Computed values

* TaTi3Si2 (Fmm2, No. 42): r²SCAN-L (remark: doubtful: it includes the strain energy of another functional's geometry) E_f -0.64 eV per atom
* NiAg2CuSn2 (Immm, No. 71): GGA-PBEsol electronic DOS in a window of about ±0.2 eV centered on the Fermi energy 0.447 states/eV per atom
* C8O4Se2 (Pnnm, No. 58): rVV10 volume 14.7 A^3/atom [experiment: volume = 15.39 Å³/atom (diffraction)]
* Ba3In2O6 (I4/mmm), -1.5% uniaxial strain along [100]: r²SCAN calculated E_gap 1.37 eV [experiment: unstrained Ba3In2O6 (tetragonal, I4/mmm): band gap = 2.8 eV (powder)]
* Lu3NbO7 (Pnma, No. 62): GGA-PBEsol (remark: without LO-TO splitting) highest Γ-point phonon frequency 898 cm⁻¹
* Li5HF4 (R-3m, No. 166): GGA-PBEsol volume 8.0 A^3/atom
* Ag2SnSe3 (Cmc21), -4.5% biaxial strain in the (001) plane, other dimensions held: PET-OMAD-S (machine-learned potential) E(ε) − E(0) 36.06 meV per atom, avg. in-plane stress (+ = tension) -4.697 GPa
* V4Pd5Pt3 (C2, No. 5), +4.5% biaxial strain in the (001) plane: OFR2 calculated E_gap 0.00 eV
* PdPt3Si4 (P-1, No. 2): GGA-PBEsol volume 14.8 A^3/atom
* Mo4Te7Se (Cm), -1.2% biaxial strain in the (100) plane: LDA (remark: doubtful) electron effective mass 0.52 m_0
* La4Bi3Te (Fmmm, No. 69): MS-PBEl electronic DOS in a window of about ±0.4 eV centered on the Fermi energy 0.341 states/eV per atom
* AuAg2InSn4 (P-3m1): GGA-PBEsol E_f -0.03 eV per atom